Formula	Symmetry	Case	Functional	Remark	High-frequency relative permittivity	expt.
YVO4	I41/amd	-	PBE0	-	3.73	-
CdSnP<sub>2</sub> chalcopyrite	-	-	r2SCAN+D3	-	10.6	electronic permittivity = 10 (chalcopyrite, 300 K, unpolarized, infrared)
cubic NaClO<sub>3</sub>	-	-	r2SCANh	-	2.28	electronic permittivity = 2.26 (square of refractive index, labelled sodium D line)
CaV<sub>2</sub>O<sub>6</sub>	C2/m	-	PBE+U	it relaxed far from the starting structure	3.70	-
rock-salt CaSe	Fm-3m	-	HSE06+D3	-	5.07	electronic permittivity = 5.1 (rock-salt)
chalcopyrite CdSiAs2	I-42d	-	r2SCAN+D3	-	11.2	electronic permittivity = 11.6 (in the basal plane)
triclinic Ag<sub>2</sub>Mo<sub>2</sub>O<sub>7</sub>	-	-	PBE+U	it relaxed far from the starting structure	5.68	-
alpha-GeSe	Pnma	-	revPBE	it relaxed far from the starting structure	6.91	-
perovskite KCoF3	Pm-3m	on the r2SCAN+D3 structure	PBEsol+U	on the structure from r²SCAN+D3	2.57	electronic permittivity = 2.18 (infrared reflectivity fit)
alpha-CuN<sub>3</sub>	-	-	DFT-PBEsol	-	5.48	-
Dy<sub>3</sub>Ga<sub>5</sub>O<sub>12</sub>	Ia-3d	geometry from r2SCAN plus rVV10 nonlocal correlation	DFT (r2SCAN)	-	3.85	-
rocksalt CaS	-	geometry optimized with r2SCAN	r2SCAN with independent particles and HSE06's gap	-	4.50	-
2H-SnS2	P-3m1	-	r2SCAN0	-	5.47	electronic permittivity = 7.6 (in the basal plane)
orthorhombic I	-	-	r2SCAN+D3	-	10.2	-
6H-perovskite Ba<sub>3</sub>MgSb<sub>2</sub>O<sub>9</sub>	-	-	PBE+D3	-	4.01	-
ZnSe	-	geometry optimized with r2SCAN	r2SCAN with independent particles and HSE06's gap	-	6.06	electronic permittivity = 5.9 (cubic)
rock-salt CaO	Fm-3m	-	HSEsol	-	3.38	electronic permittivity = 3.27
spinel CdCr2O4	Fd-3m	on the r2SCAN structure	hybrid DFT (HSE06)	on the structure from r²SCAN	4.47	electronic permittivity = 4.6 (cubic spinel, single crystal, infrared reflectivity fit)
Mn<sub>4</sub>Nb<sub>2</sub>O<sub>9</sub>	P-3c1	-	DFT (LDA)	-	13.0	-
Ca<sub>3</sub>ZrSi<sub>2</sub>O<sub>9</sub>	P2<sub>1</sub>/c	geometry from r2SCAN plus rVV10 nonlocal correlation	DFT (r2SCAN)	-	3.13	-
ReO3-type ScF<sub>3</sub>	-	-	DFT-PBEsol	-	2.25	-
hexagonal CdSe	-	-	B3LYP	-	6.28	electronic permittivity = 5.8 (from reflectivity near 600 cm-1, infrared reflection)
CdO	Fm-3m	-	B3LYP	-	5.36	electronic permittivity = 5.4
olivine LiFePO<sub>4</sub>	-	geometry from r2SCAN plus rVV10 nonlocal correlation	hybrid DFT (HSE06)	on the structure from r²SCAN+rVV10	2.94	-
rhombohedral B4C	R-3m	on the r2SCAN structure	r2SCAN with independent particles and HSE06's gap	-	7.50	-
CaTe<sub>2</sub>O<sub>5</sub>	P2<sub>1</sub>/c	-	r2SCAN0	-	3.24	-
GdFeO3 perovskite	-	-	PBE+U	-	6.62	-
BiNbO<sub>4</sub>	Pnna	-	DFT-PBE	-	5.90	-
T′-phase Nd<sub>2</sub>CuO<sub>4</sub>	-	structure relaxed with r2SCAN+D4	hybrid DFT (HSE06)	on the structure from r²SCAN+D4	4.72	-
rhombohedral PrAlO<sub>3</sub>	-	-	hybrid DFT (HSE06)	-	4.11	-
monoclinic ZnWO<sub>4</sub>	-	-	B3LYP	-	4.46	-
α-Bi<sub>2</sub>Mo<sub>3</sub>O<sub>12</sub>	-	-	DFT-PBEsol	-	5.72	-